Compound & Space group & System & Functional & Result & experimental value \\
\hline
copper tantalum sulfide & I-42m & - & r2SCAN meta-GGA & stiffness matrix element C33 108.1 GPa; stiffness matrix element C44 27.31 GPa; ν_VRH 0.376; speed of sound (longitudinal, polycrystalline) 4.569 km s⁻¹; shear sound speed (polycrystalline) 2.036 km s⁻¹; θ_D^el 257.8 K & - \\
face-centered cubic lithium & - & (110) in-plane biaxial strain of +3.6%, no out-of-plane cell relaxation & MEAM (force field) & strain energy 5.047 meV/atom; average in-plane stress (tensile positive) 0.988 GPa & - \\
zincite (zinc oxide) & - & +0.75% biaxial strain parallel to (0001) & GGA-PBE & effective mass of electrons 0.13 m_0 & unstrained ZnO (hexagonal (C6v), P63mc): electron mass = 0.28 m_e (single crystal) \\
c-boron arsenide & - & +2.4% uniaxial strain parallel to [111] & GFN1-xTB (tight binding) & computed lowest direct band-gap energy E_dir 2.906 eV & unstrained BAs (zinc blende, F-43m): smallest direct gap = 4.12 eV (300 K, spectroscopic ellipsometry) \\